Computed values

Crystal	Symmetry	System	Functional	Remark	Result	experiment
Ba3HfTi2O9 (barium hafnium titanium oxide)	P-3m1	-	DFT (PBEsol)	-	formation energy per atom -3.29 eV per atom	-
Ga5N3As2	R3m	-	r2SCAN+SOC	doubtful: it includes the strain energy of another functional's geometry	formation energy per atom -0.21 eV per atom	-
intermetallic NbAu6Ga	P4/mmm	-	BEEF-vdW	-	volume 18.5 Å^3/atom	-
ordered MnSe0.125Te0.875	P3m1	-	PBEsol+SOC	not the ground state	total magnetic moment per atom 2.49 μ_B/atom	-
PtGe2 (platinum germanide)	Pnnm	-	DFT-LDA	-	volume 17.3 Å^3/atom	volume 17.39 Å³/atom (diffraction)
Li2ThBr6 (lithium thorium bromide)	P-31m	-	BEEF-vdW	-	volume 32.1 Å^3/atom	-
AgAlCl3Br	P1	-	DFT-LDA	-	polycrystalline transverse sound velocity 1.224 km s⁻¹; elastic Debye temperature θD 139.0 K	-
SrAl2Te4 (strontium aluminum telluride)	I422	(001) in-plane biaxial strain of -1.5%	WC	-	computed electronic band gap 1.39 eV	-
TiO	P-62m	+4.5% biaxial strain in the (0001) plane	DFT (PBEsol)	without LO-TO splitting	ω_max(Γ) 521 1/cm	-
intermetallic Sc2RuIr	P4/mmm	lattice parameters set to Sc2RuNi values	r2SCAN meta-GGA	-	mean nearest-neighbor separation 2.745 angstrom; avg. NN distance at the Ir site (8 neighbors) 2.761 angstrom	-
Ag4SrBaGe2Si2	Amm2	(001) biaxial strain, ε∥ = +4.5%, ε⊥ = 0	WC	-	computed electronic band gap 0.00 eV	-
CoPt	P4/nmm	on the lattice of RuPt	DFT (PBEsol)	-	DOS near EF (about ±0.2 eV) 1.075 states/eV per atom; mean magnitude of the group velocity on the Fermi surface 3.649 10⁵ m/s; degree of spin polarisation around EF -58.69 %; largest local spin magnetic moment μ_spin 1.940 μB	CoPt (P4/mmm): ordered moment 1.7 μB (for Co, on a powder)